First-principles data

We ran r²SCAN on Cd3HgGe2Si2P8 [P-4, tetragonal] and found that its crystal density is 4.69 g/cm^3, its energy relative to competing phases is 3 meV/atom and its E_coh per atom is 3.18 eV per atom.
When Cu2VO4 [I41/amd] is calculated with r²SCAN, the max. atomic moment is 0.41 Bohr magnetons, the saturation magnetisation μ_0M_s is 0.15 T, the absolute value of the spin polarization at E_F is 100 % and the min(E_non-FM) − E_FM is 7 meV per magnetic atom.
When Zn3Pd3IrLi [R-3m, rhombohedral] is calculated with r²SCAN, the calculated E_gap is 0.00 eV.
When ScTaAl2 [P4/mmm] is calculated with r²SCAN, the crystal density is 6.55 g/cm^3, the energy relative to competing phases is 73 meV/atom, the E_coh per atom is 5.15 eV per atom and the electronic DOS g(E_F) is 0.37 per eV per atom.
We ran r²SCAN on Re2Ca2O7 [Cmc2_1, orthorhombic] and found that its bulk modulus is 138 GPa.
We ran r²SCAN on tetrarooseveltite (bismuth orthoarsenate) and found that its bulk modulus is 143 GPa.
We ran r²SCAN on Ga6ZnOs4Si(12-1) [P2, monoclinic] (remark: may be polar) and found that its surface energy σ is 1.79 J/m².
We ran r²SCAN on Al6CON4 [P2_1, monoclinic] and found that its magnetic moment per atom is 0.00 μB per atom.
We ran r²SCAN on TiTa3Si2 [Cmmm] and found that its G-modulus is 129 GPa and its modulus of elasticity is 320 GPa.
When SnPtNi [P6_3/mmc, hexagonal] is calculated with r²SCAN, the ΔH_f is -0.25 eV per atom.
When Au8Sc6SrKGe8 [P3m1, trigonal] is calculated with r²SCAN, the G-modulus is 37 GPa and the modulus of elasticity is 96 GPa.
When CaAlB3O7 [Cmme] is calculated with HSE06, the mean atomic volume is 8.5 Å³ per atom. Experiment gives it a volume of 8.51 Å³/atom (diffraction).
When Hf2Al2O7 [Fd-3m, cubic] is calculated with r²SCAN, the magnetic moment per atom is 0.00 μB per atom.
When Be3Ti(01-15) [R-3m, rhombohedral] is calculated with r2SCAN+rVV10, the surface energy σ is 2.90 J/m².
We ran r2SCAN+rVV10 on LiZn8InSe7S3 [P2/m] and found that its magnetic moment per atom is 0.00 μB per atom.
We ran r²SCAN on NiW4S8 [P21/m] and found that its crystal density is 7.50 g/cm^3, its energy relative to competing phases is 66 meV/atom and its E_coh per atom is 5.40 eV per atom.